{"formula": "Ca3CTe", "sg": "Pm-3m, #221", "case": "-1.5% uniaxial strain along [001]", "xc": "RPBE", "volume [Å³/atom]": 26}
{"formula": "ZnO", "xc": "DFT-r2SCAN", "volume [Å³/atom]": 12, "experimental value": "volume = 11.80 Å³/atom (diffraction)"}
{"formula": "ordered TiSe0.5S0.5", "sg": "Imm2, #44", "case": "+1.5% biaxial strain in the (100) plane", "xc": "GFN1-xTB (tight binding)", "volume [Å³/atom]": 17}
{"formula": "PbZnS2", "sg": "P3m1", "xc": "DFT-PBE", "volume [Å³/atom]": 27}
{"formula": "Fe", "sg": "I4/mmm, #139", "case": "+2.4% uniaxial strain along [001]", "xc": "EAM (force field)", "volume [Å³/atom]": 12, "experimental value": "unstrained Fe (Im-3m): volume = 11.77 Å³/atom (300 K, diffraction)"}
{"formula": "Sb2Te3", "sg": "C2/c, #15", "xc": "PBE+D3(BJ)", "volume [Å³/atom]": 30, "experimental value": "Sb2Te3 (R-3m): volume = 31.24 Å³/atom (diffraction)"}
{"formula": "Ho3Mn4Au4", "sg": "Fmm2", "xc": "DFT-PBE", "volume [Å³/atom]": 21}
{"formula": "AlW", "sg": "P4/mmm, #123", "xc": "DFT-r2SCAN", "volume [Å³/atom]": 15}
{"formula": "AsSb3SeTe5", "sg": "Cm, #8", "xc": "PBE+D3(BJ)", "volume [Å³/atom]": 29}
{"formula": "ZrSi2N4", "sg": "R3m, #160", "xc": "GFN1-xTB (tight binding)", "remark": "doubtful: it relaxed to a cell whose proportions differ from the given one's by over 8%", "volume [Å³/atom]": 10}
{"formula": "ZnGaInO4", "sg": "R3m, #160", "case": "-1.5% uniaxial strain along [0001]", "xc": "MACE-MPA-0 (machine-learned potential)", "volume [Å³/atom]": 12}
{"formula": "In3Se2S", "sg": "Cm, #8", "xc": "PET-OMAD-S+D3(BJ) (machine-learned potential)", "volume [Å³/atom]": 26}
{"formula": "ThReB4", "sg": "Cmmm", "case": "+2% biaxial strain in the (001) plane", "xc": "MACE-MPA-0 (machine-learned potential)", "volume [Å³/atom]": 11}
{"formula": "Bi2O2Se", "sg": "I4/mmm, #139", "case": "-1.6% uniaxial strain along [001]", "xc": "PBE+D3(BJ)", "volume [Å³/atom]": 18, "experimental value": "unstrained Bi2O2Se (I4/mmm): volume = 18.49 Å³/atom (diffraction)"}
{"formula": "Ti3SnCGe3", "sg": "Cm, #8", "xc": "DFT-PBE", "volume [Å³/atom]": 17}
{"formula": "ZnPtSe2", "sg": "P-3m1", "xc": "DFT-PBE", "volume [Å³/atom]": 20}
{"formula": "Si2CGe", "sg": "P3m1", "case": "-0.8% biaxial strain in the (11-20) plane", "xc": "DFT-PBE", "volume [Å³/atom]": 15}
{"formula": "ordered SiS0.25Se1.75", "sg": "C2, #5", "xc": "DFT (LDA)", "volume [Å³/atom]": 24}
{"formula": "ordered Hf0.5Zr0.5O2", "sg": "Pc, #7", "xc": "DFT-r2SCAN", "volume [Å³/atom]": 12}
{"formula": "Ca2Mg2Fe9O17", "sg": "P1", "xc": "PBE+U", "volume [Å³/atom]": 12}
{"formula": "ordered PdGe0.5Si0.5", "sg": "P2_1/m, #11", "xc": "DFT-PBEsol", "volume [Å³/atom]": 15}
{"formula": "ordered Hf0.5Ti0.5N", "sg": "P4/mmm, #123", "xc": "RPBE", "volume [Å³/atom]": 11}
{"formula": "ordered W0.875Mo0.125", "sg": "P-4m2, #115", "xc": "DFT-r2SCAN", "volume [Å³/atom]": 16}
{"formula": "CdZn3Te4", "sg": "P-43m", "xc": "MACE-MPA-0 (machine-learned potential)", "volume [Å³/atom]": 32}